| Compound | Symmetry | System | Functional | Remark | Result | observed |
|---|---|---|---|---|---|---|
| LaYAl2O6 | Imm2 | at 9 GPa | LAK | - | electron band mass 0.73 m0 | - |
| Mg2Cd3Se5 | I-4m2 | - | CHGNet 0.3.0 (machine-learned potential) | - | Hill shear modulus 7.19 GPa; Hill Young's modulus E$_{H}$ 20.56 GPa; C11 57.83 GPa; C12 39.45 GPa; C13 45.63 GPa; C33 57.68 GPa | - |
| Ir7Al | Fm-3m | - | GFN1-xTB (tight binding) | - | volume per atom 14.3 Å^3/atom | - |
| ZrHg2Sb | I-4m2 | - | PBEsol | - | E$_{f}$ -0.23 eV/atom | - |
| TaSn$_{2}$Al$_{3}$Ca$_{3}$O$_{14}$ | P321 | - | MACE-MPA-0 (machine-learned potential) | - | Hill shear modulus 29.73 GPa; Hill Young's modulus E$_{H}$ 80.55 GPa; C11 115.5 GPa; C12 75.95 GPa; C13 67.66 GPa; C33 195.0 GPa | - |
| SrN | C2/m | - | SevenNet-0 (machine-learned potential) | - | E$_{f}$ -0.56 eV/atom | - |
| CuMo$_{2}$Ti$_{3}$ | P$\bar{3}$m1 | - | EAM (force field) | - | softest optical mode frequency at q = 0 (negative if unstable) 120.5 cm^-1 | - |
| Cu$_{4}$Ti$_{3}$ | I4/mmm | under uniaxial strain of +0.75% in the [110] direction | EAM (force field) | - | volume per atom 14.5 Å^3/atom | unstrained Cu4Ti3 (I4/mmm): volume 13.86 Å³/atom (diffraction) |
| Al$_{2}$In$_{3}$P$_{3}$As$_{2}$ | R3m | -1.2% biaxial strain parallel to (0001) | r2SCAN | - | volume per atom 24.1 Å^3/atom | - |
| CuAlSeTe | R3m | - | PBEsol | - | average DOS within approximately ±0.2 eV of the Fermi level 0.232 states/eV per atom; ⟨v$_{F}$⟩ 3.497 10⁵ m/s | - |
| VBiF$_{6}$ | R$\bar{3}$ | - | PBEsol | - | average DOS within approximately ±0.2 eV of the Fermi level 0.949 states/eV per atom; spin polarisation near the Fermi level 100 %; largest atomic spin magnetic moment 1.708 μB | - |
| Cr6AlP | Pm-3 | - | SevenNet-l3i5 (machine-learned potential) | - | softest optical mode frequency at q = 0 (negative if unstable) 177.9 cm^-1 | - |
| Sb$_{2}$O$_{3}$ | Pmmn | - | r²SCAN+rVV10 | - | calculated direct gap E$_{g}$,dir 1.472 eV | Sb2O3 (orthorhombic, Pccn): optical gap 3.3 eV |
| InSc$_{3}$YN$_{5}$ | Imm2 | - | HSE06 | - | calculated band-gap energy 1.62 eV | - |
| RuNb$_{11}$ | Immm | - | BEEF-vdW | - | calculated band-gap energy 0.00 eV | - |
| MoZrSi | Pnma | +1% biaxial strain parallel to (100) | r2SCAN | - | a-axis lattice constant 6.930 Å; lattice parameter b 3.561 Å; c-axis length 8.301 Å; crystallographic density D$_{x}$ 6.980 g/cc; average nearest-neighbor distance 2.610 Å; minimum first-shell distance around Zr 2.751 Å | - |
| PbMg$_{5}$SSe$_{5}$ | R3 | - | r2SCAN | - | C33 55.22 GPa; C44 15.28 GPa; Poisson's ratio from the Hill-averaged bulk and shear moduli 0.364; longitudinal wave speed c$_{L}$ in a polycrystal 4.053 km s⁻¹; aggregate shear-wave velocity V$_{S}$ 1.876 km s⁻¹; θ$_{D}$ from elastic constants 209.1 K | - |
| Al$_{2}$In$_{6}$Sb$_{3}$As$_{5}$ | R3m | - | r2SCAN | - | E$_{f}$ -0.33 eV/atom | - |
| Sn5S6Te4 | P3m1 | - | rev-vdW-DF2 | - | average DOS within approximately ±0.4 eV of the Fermi level 0.410 states/eV per atom | - |
| CO2 | P42/mnm | at 2 GPa | HISS | - | calculated band-gap energy 9.45 eV | - |
| ordered Mg$_{0.5}$Zn$_{0.5}$O | P3m1 | under uniaxial strain of +1.5% in the [11$\bar{2}$0] direction | LDA+U | - | electron band mass 0.28 m0 | - |
| Mo$_{2}$WSi$_{2}$C$_{5}$ | P3m1 | - | PBEsol | - | average DOS within approximately ±0.2 eV of the Fermi level 0.537 states/eV per atom | - |
| In$_{5}$Ti$_{4}$Zn | P4/mmm | - | MACE-MPA-0 (machine-learned potential) | - | volume per atom 19.2 Å^3/atom | - |
| NbTaHf | P3m1 | - | MACE-MPA-0 (machine-learned potential) | without LO-TO splitting | highest phonon wavenumber at q = 0 (without LO–TO splitting) 127 cm^-1 | - |